First-principles data

Formula; Space group; System; experimental value; Method; Remark; Result
Nb2CN; Amm2, #38; -; -; DFT-r2SCAN; -; density of states within about 0.4 eV of the Fermi energy 0.399 states/eV per atom
GaIn5N6; P3m1, #156; -; -; PBE0; -; computed energy band gap 1.40 eV
4H-Ge; -; -; -; DFT (LDA); doubtful: the gap is so narrow that the bands may be crossed or inverted; computed energy band gap 0.10 eV
LaLuGeI2; -; sheet, biaxial strain ε_∥ = +1.2%; -; DFT-PBEsol; doubtful; electron affinity 4.31 eV
TiHfSe4; P-6m2; -; -; PBE+D3(BJ); -; computed energy band gap 0.00 eV
MoTe2; -; sheet, uniaxial strain of +4.8% parallel to the shortest primitive vector; -; PBE0@PBE; -; computed energy band gap 2.21 eV
HfZrN2; P-6m2, #187; +1.6% biaxial (0001) strain at constant perpendicular cell length; -; DFT (LDA); -; "density of states within about 0.2 eV of the Fermi energy 0.250 states/eV per atom; strain-induced change in total energy 12.03 meV atom⁻¹; mean in-plane normal stress in the tension-positive convention 10.76 GPa"
Co2Al5; P63/mmc, #194; -; -; SCAN; -; density of states within about 0.4 eV of the Fermi energy 0.247 states/eV per atom
BiSbS3; -; sheet; -; DFT-PBE; -; ionisation energy 6.00 eV
TiNbCN; P3m1, #156; at the lattice parameters of TiMoCN; -; rSCAN; -; density of states within about 0.2 eV of the Fermi energy 0.501 states/eV per atom
Cu3Au-type TiPt3; -; +1% equibiaxial strain in (110); unstrained TiPt3 (Pm-3m): volume 14.80 Å³/atom (diffraction); MEAM (force field); -; cell volume per atom 15.5 Å³/atom
RuNiCu3; I4mm, #107; -2.4% biaxial (110) strain at constant perpendicular cell length; -; DFT (LDA); -; density of states within about 0.2 eV of the Fermi energy 0.928 states/eV per atom
fluorite-type CoSi2; -; -; formation enthalpy -99 kJ/mol, or -0.342 eV/atom (298 K); DFT (LDA); -; E_f -0.60 eV/atom
Ni3AuCu2Sn2; Pm, #6; -; -; DFT-PBEsol; -; "a-axis length 5.355 Å; b lattice parameter 4.314 Å; c lattice constant 5.386 Å; theoretical density 11.05 g/cm³; average nearest-neighbor distance 2.573 Å; conventional unit cell angle β 117.1 °"
Fe3CoPdNi; Cm, #8; +2.4% axial strain in the [001] direction; -; DFT-PBEsol; -; magnetic moment per atom 1.73 Bohr magnetons per atom
NbW; Cmmm, #65; -; -; DFT-PBEsol; -; "density of states within about 0.2 eV of the Fermi energy 0.605 states/eV per atom; mean magnitude of the group velocity on the Fermi surface 7.715 10⁵ m/s"